DFT results

Formula, Symmetry, System, Functional, Remark, Result, measured
La3Au2Pb4, C2/m, -, r2SCAN, -, "density of states within about 0.2 eV of the Fermi energy 0.442 states/eV per atom; GH 24.57 GPa; isotropic Young's modulus in the Voigt–Reuss–Hill (VRH) scheme 64.17 GPa; ν (Hill average) 0.305; polycrystalline longitudinal elastic wave velocity vl 2.941 km s⁻¹; speed of sound (shear waves, polycrystal) 1.556 km s⁻¹", -
TaCs3Se4, "I-42m, #121", pressure: 1.5 GPa, MS-PBEl, -, mh* (harmonic average over directions) 2.266 m0, -
Mo3Si5C8, "P3m1, #156", -, MACE-MPA-0 (machine-learned potential), -, formation energy per atom 0.05 eV per atom, -
Li7Cu, Cmmm, -, HISS, -, average volume per atom 18.7 Å³ per atom, -
InGa6N4Sb3, Cm, -, PBEsol, -, density of states within about 0.4 eV of the Fermi energy 0.242 states/eV per atom, -
CuRhSrGe2, "I-4m2, #119", -, PBEsol, -, formation energy per atom -0.53 eV per atom, -
In2Ba3As2P2, "Cm, #8", +1.5% biaxial (001) strain at constant perpendicular cell length, evGW@r2SCAN, -, computed Eg^dir 1.143 eV, -
InTlK2Sb2, "Cm, #8", at the lattice parameters of K2AlInSb2, HSE06, -, computed band gap 0.53 eV, -
BiFe2Sr2PN, "Cm, #8", -, PET-OMat-S (machine-learned potential), -, "GH 23.50 GPa; isotropic Young's modulus in the Voigt–Reuss–Hill (VRH) scheme 58.77 GPa; ν (Hill average) 0.251; polycrystalline longitudinal elastic wave velocity vl 3.372 km s⁻¹; speed of sound (shear waves, polycrystal) 1.945 km s⁻¹; Debye temperature from elastic wave velocities 234.3 K", -
NbCu3S4, "I-42m, #121", -, AK13, -, computed band gap 0.41 eV, -
Sr4CaCd, P4/mmm, -, HSE06, without LO-TO splitting, highest phonon wavenumber at q = 0 (without LO–TO splitting) 127 cm⁻¹, -
chalcopyrite AlCuTe2, -, "ε_[001] = -1.5%, uniaxial", r2SCAN, -, me* 0.21 m0, -
InPd5Hf4, "P4/mmm, #123", -, BLYP, doubtful: it includes the strain energy of another functional's geometry, formation energy per atom -0.59 eV per atom, -
VCu2NaS4, "P-42m, #111", at the lattice parameters of NaCu2VSe4, PBEsol, -, me* 2.72 m0, -
In2CaI4, "C2/m, #12", -, HSEsol, doubtful, mh* (harmonic average over directions) 2.187 m0, -
Ge5Si7C4, Pm, +2% uniaxial strain along [001], r2SCAN, -, unit cell dimension a 7.072 angstrom; lattice constant b 3.494 angstrom; cell length c 10.81 angstrom; density ρ 4.012 g/cm^3; average nearest-neighbor distance ⟨dNN⟩ 2.082 angstrom; shortest Ge–neighbor distance in the first coordination shell 2.014 angstrom, -
Al3CoCu2, "P4/mmm, #123", -, PBEsol, -, density ρ 5.990 g/cm^3; average nearest-neighbor distance ⟨dNN⟩ 2.504 angstrom; unit cell dimension a 2.905 angstrom; cell length c 8.770 angstrom; mean Cu-site bond distance (CN = 14) 2.711 angstrom, -
Ga2InScS6, "Imm2, #44", -, HSE06, -, computed band gap 1.10 eV, -
In2S3, Cc, -4.5% uniaxial strain along [010], r2SCAN, -, me* 0.24 m0, -
Nb3Au, Pm-3n, -, HSEsol, -, average volume per atom 17.2 Å³ per atom, volume 17.66 Å³/atom (diffraction)
C2Cl4N3P, "Cmcm, #63", pressure: 1.5 GPa, TASK, doubtful, mh* (harmonic average over directions) 1.851 m0, -
BiInKCs, "R3m, #160", pressure: 1 GPa, r2SCAN, -, me* 0.41 m0, -
Mg2Ru3O8, C2/m, -, MACE-MPA-0 (machine-learned potential), without LO-TO splitting, highest phonon wavenumber at q = 0 (without LO–TO splitting) 673 cm⁻¹, -
MgTe, F-43m, +0.5% biaxial strain in the (110) plane, HSE06@PBE, -, computed Eg^dir 3.179 eV, unstrained MgTe (F-43m): band gap 3.5 eV (quoted in the Experimental column of Table 1)